{"compound": "TiPdSi", "space_group": "Pnma", "method": "DFT-PBEsol", "K0 [GPa]": 182}
{"compound": "BaEu4Y4", "space_group": "I4/mmm", "method": "DFT-PBEsol", "K0 [GPa]": 25}
{"compound": "Hg2Zn5S5Se2", "space_group": "R3m", "method": "PET-OMat-S (machine-learned potential)", "K0 [GPa]": 58}
{"compound": "rhombohedral perovskite LaAlO3", "method": "DFT-HSE06", "K0 [GPa]": 201, "experiment": "bulk modulus 190 GPa"}
{"compound": "Cu7Ag", "space_group": "Fm-3m", "method": "GFN1-xTB (tight binding)", "K0 [GPa]": 82}
{"compound": "RbNaPo", "space_group": "P4/nmm", "method": "DFT-PBEsol", "K0 [GPa]": 16}
{"compound": "TaSiC2", "space_group": "P3m1", "method": "PET-MAD-S 1.6 (machine-learned potential)", "K0 [GPa]": 207}
{"compound": "MnCuNi2Al4", "space_group": "P4/mmm", "method": "DFT-PBEsol", "K0 [GPa]": 147}
{"compound": "MgGa2Te4", "space_group": "Ama2", "method": "PET-OMat-S (machine-learned potential)", "K0 [GPa]": 24}
{"compound": "WCo2Pt", "space_group": "P4/mmm", "method": "AM05", "K0 [GPa]": 308}
{"compound": "In7NAs3Sb3", "space_group": "R3m", "method": "MACE-MPA-0 (machine-learned potential)", "K0 [GPa]": 47}
{"compound": "Ca3Cu7MgZn", "space_group": "R-3m", "system": "R-3m-ordered, unlike-pair fraction 100%", "method": "DFT-PBEsol", "K0 [GPa]": 75}
{"compound": "Nb2ReS6", "space_group": "Cm", "method": "rVV10", "K0 [GPa]": 55}
{"compound": "Sc3BiO", "space_group": "Pm-3m", "method": "MACE-MPA-0 (machine-learned potential)", "remark": "doubtful: the cell is unstable against strain in DFT", "K0 [GPa]": 95}
{"compound": "Ta6PtAl", "space_group": "Pm-3", "system": "lattice fixed to that of V6PtAl", "method": "DFT-r2SCAN", "K0 [GPa]": 501}
{"compound": "B5N3As2", "space_group": "Cm", "method": "MACE-MPA-0 (machine-learned potential)", "remark": "doubtful: it relaxed to a cell whose proportions differ from the given one's by over 8%", "K0 [GPa]": 203}
{"compound": "GdC2", "space_group": "C2/m", "method": "DFT-HSE06", "K0 [GPa]": 113}
{"compound": "Y2Sc2BiSe3", "space_group": "Cmmm", "method": "PET-MAD-S 1.6 (machine-learned potential)", "K0 [GPa]": 72}
{"compound": "ordered Ba0.5Ca0.5F", "space_group": "R-3m", "method": "PET-MAD-S 1.6 (machine-learned potential)", "K0 [GPa]": 41}
{"compound": "Zr2V4TaMoGe4", "space_group": "I4mm", "system": "lattice fixed to that of Zr2Ti4TaMoGe4", "method": "DFT-r2SCAN", "K0 [GPa]": 134}
{"compound": "InAl3N2P2", "space_group": "P3m1", "method": "PET-MAD-S 1.6 (machine-learned potential)", "K0 [GPa]": 109}
{"compound": "W4AlGeC2", "space_group": "P-6m2", "method": "HSEsol", "K0 [GPa]": 242}
{"compound": "Fe4Ni2GaGe", "space_group": "P-4m2", "method": "MACE-MPA-0 (machine-learned potential)", "K0 [GPa]": 172}
{"compound": "Hf2OBr5", "space_group": "I4/mmm", "method": "SevenNet-l3i5 (machine-learned potential)", "K0 [GPa]": 45}